Cu2MnSiSe4 in Pmn21, Pd substituting for Cu, 1 in 8
functional: r2SCANh
computed energy of the lowest unoccupied state relative to the highest occupied state: 0.774 eV
total spin magnetic moment of the cell: 19 μ_B
maximum site-projected spin moment: 4.507 μ_B

C11b Cr₂Al, Cr-site W (WCr), 1 in 18
functional: SCAN+rVV10
near-Fermi-level density of states (DOS, window half-width ≈ 0.4 eV): 0.699 states/eV per atom

Tm₂Si₂O₇(110) slab in C2/m, monoclinic, 5.3 Å film
functional: r2SCAN
remark: not the ground state
ionization potential (IP): 6.39 eV

V3Mo2Ru in P4/mmm
functional: MACE-MPA-0 (machine-learned potential)
bulk modulus B_0: 276 GPa

Hf₄NbN₄ in I4/m, tetragonal
functional: r2SCAN
cell parameter a: 7.049 Å
c-axis lattice parameter: 4.551 Å

MgZn₃C₄N₈ in C2, monoclinic
functional: r2SCAN
electron effective mass m*: 0.75 m_e

Nb₅In(110) slab in P4/mmm, tetragonal, 4.8 Å film
functional: HSEsol+SOC
computed band gap E_g: 0.00 eV

Sr₂SbBr(101) slab in I4₁/amd, tetragonal, 11.6 Å film
functional: PBEsol
γ_surf: 0.40 J/m^2

post-perovskite MgGeO₃ in Cmcm, orthorhombic, Ge-site Cu (CuGe), 1 in 6
functional: HSE06
computed maximum gap around the Fermi energy: 2.281 eV
computed energy of the lowest unoccupied state relative to the highest occupied state: 0.470 eV
total spin magnetic moment of the cell: 1 μ_B
maximum site-projected spin moment: 0.548 μ_B
experimental value: undoped MgGeO3 (Pbca): optical gap = 5.68 eV (polycrystal, 295 K, diffuse reflectance)

Cu6NbWTe8 in P-4m2, neutral Cu vacancy (site 2 of 3), 32-atom cell
functional: PBEsol
near-Fermi-level density of states (DOS, window half-width ≈ 0.4 eV): 0.465 states/eV per atom

ZrTi₂Co₆P₆ in Fmmm, orthorhombic
functional: r2SCAN
net spin moment: 0.27 μB per atom

PdAu₂Sn₂Sb₂ in C2/m, monoclinic
functional: HSE06
computed band gap E_g: 0.00 eV

MgZrTiO₅(100) slab in C2/m, monoclinic, 10.0 Å film
functional: rMS-RPBEl
ionization potential (IP): 7.10 eV

Y₃NiIn₃Sn₂ in P-62m, hexagonal
functional: HSE06
remark: doubtful: it includes the strain energy of another functional's geometry
formation energy from the elements: -0.67 eV per atom

Ba₆Sr₂Pd in Fm-3m, cubic
functional: PBEsol
V/N: 53.7 Å³ per atom

Ba2TiSnO6 in P4/mmm
functional: r2SCAN
computed band gap E_g: 2.97 eV